Calculated properties

Within HSE12s, Pd2Ga3 (P-3m1) (remark: without LO-TO splitting) is found to have a highest-frequency Γ mode without LO–TO splitting of 216 1/cm. IrCoLuGe₂ (I4̄m2, No. 119) was studied in PET-OMat-S (machine-learned potential) (remark: without LO-TO splitting), where its highest-frequency Γ mode without LO–TO splitting equals 296 1/cm. Within r²SCAN, Ti6PtAl2 (P-62m) (remark: without LO-TO splitting) is found to have a highest-frequency Γ mode without LO–TO splitting of 371 1/cm. LaHf$_2$Ni (P4/mmm) was studied in HSE06 (remark: without LO-TO splitting), where its highest-frequency Γ mode without LO–TO splitting equals 141 1/cm. wurtzite BeS (P63mc) was studied in HSEsol (remark: without LO-TO splitting), where its highest-frequency Γ mode without LO–TO splitting equals 626 1/cm. Zr$_3$C$_2$ (P$\bar{3}$m1) (-1.5% biaxial strain in the (11-20) plane) was studied in PBEsol (remark: without LO-TO splitting), where its highest-frequency Γ mode without LO–TO splitting equals 588 1/cm. Within GFN1-xTB (tight binding), lonsdaleite Ge (-1% uniaxial strain along [1-100]) (remark: without LO-TO splitting) is found to have a highest-frequency Γ mode without LO–TO splitting of 236 1/cm. When unstrained Ge (4-layer polytype, P63/mmc) is measured, the highest zone-centre phonon is 299 cm⁻¹ (powder, Raman). Within PET-OMAD-S (machine-learned potential), SrMg$_2$SnSi (I4mm) (remark: without LO-TO splitting) is found to have a highest-frequency Γ mode without LO–TO splitting of 308 1/cm. Within HSE06, LaNiO2 (P4/mmm) (remark: doubtful; without LO-TO splitting) is found to have a highest-frequency Γ mode without LO–TO splitting of 555 1/cm. Within HSE06, In2BNP2 (Cm) (-2.25% uniaxial strain along [001], other dimensions held) (remark: without LO-TO splitting) is found to have a highest-frequency Γ mode without LO–TO splitting of 964 1/cm. Within r²SCAN, LaScO$_2$Te (I4mm) (remark: without LO-TO splitting) is found to have a highest-frequency Γ mode without LO–TO splitting of 473 1/cm. LaCuOTe (P4/nmm) (on the lattice of AcCuOTe) was studied in HSE06 (remark: without LO-TO splitting), where its highest-frequency Γ mode without LO–TO splitting equals 396 1/cm. Within PET-OMAD-S (machine-learned potential), Sc2InGaN4 (R-3m) (remark: without LO-TO splitting) is found to have a highest-frequency Γ mode without LO–TO splitting of 643 1/cm. Within PET-OMat-S (machine-learned potential), CsMg$_2$Cd$_2$P$_3$ (P4mm) (remark: without LO-TO splitting) is found to have a highest-frequency Γ mode without LO–TO splitting of 334 1/cm. Within r²SCAN, Sc$_4$Bi$_2$AsTe (Cmmm) (remark: without LO-TO splitting) is found to have a highest-frequency Γ mode without LO–TO splitting of 253 1/cm. Ti$_5$Cu (Cmmm) was studied in PBEsol (remark: without LO-TO splitting), where its highest-frequency Γ mode without LO–TO splitting equals 265 1/cm. Ti2V2CN3 (Pm) was studied in PBEsol (remark: without LO-TO splitting), where its highest-frequency Γ mode without LO–TO splitting equals 741 1/cm. Within PBEsol, BaAuAgGe$_2$ (I$\bar{4}$m2) (remark: without LO-TO splitting) is found to have a highest-frequency Γ mode without LO–TO splitting of 187 1/cm. NbRu$_5$ (Cmmm) was studied in r²SCAN (remark: without LO-TO splitting), where its highest-frequency Γ mode without LO–TO splitting equals 236 1/cm. Within r²SCAN, TiAl3-type Pd$_3$In (I4/mmm) (-1% biaxial strain in the (110) plane) (remark: without LO-TO splitting) is found to have a highest-frequency Γ mode without LO–TO splitting of 203 1/cm. InAl$_5$P$_6$ (R3) (on the lattice of InGa5P6) was studied in PBEsol (remark: without LO-TO splitting), where its highest-frequency Γ mode without LO–TO splitting equals 447 1/cm. Within PBEsol, V$_2$PdAuS$_4$ (P$\bar{3}$m1) (remark: without LO-TO splitting) is found to have a highest-frequency Γ mode without LO–TO splitting of 538 1/cm. Within PBEsol, Sc$_4$In$_2$AsTe (Cmmm) (remark: without LO-TO splitting) is found to have a highest-frequency Γ mode without LO–TO splitting of 239 1/cm. CaZnP (C2/m) (+2% uniaxial strain along [010]) was studied in PBEsol (remark: without LO-TO splitting), where its highest-frequency Γ mode without LO–TO splitting equals 286 1/cm.